Simulation summary

crystal; symmetry; lab value; functional; result
cubic MgO (magnesium oxide); F-43m; "MgO (Fm-3m): longitudinal speed of sound 9.71 km/s (Voigt-Reuss-Hill average of measured elastic constants); MgO (cubic, Fm-3m): Young's modulus 320 GPa, Poisson's ratio 0.175 (polycrystal, 293 K); MgO (periclase, Fm-3m): shear modulus 132 GPa (298 K, polycrystalline average)"; GGA-PBEsol; "shear modulus (Hill average) 46.23 GPa; Young's modulus (Hill average) 123.1 GPa; energy relative to the wurtzite structure 35.24 meV/atom; Poisson's ratio (Hill average) 0.332; longitudinal speed of sound in a polycrystal 8.094 km/s"
rhombohedral RuFe3Sn4; R3; -; PET-OMat-S (machine-learned potential); "shear modulus (Hill average) 39.18 GPa; Young's modulus (Hill average) 101.4 GPa; elastic constant C11 144.6 GPa; elastic constant C12 80.42 GPa; elastic constant C13 33.13 GPa; elastic constant C33 156.7 GPa"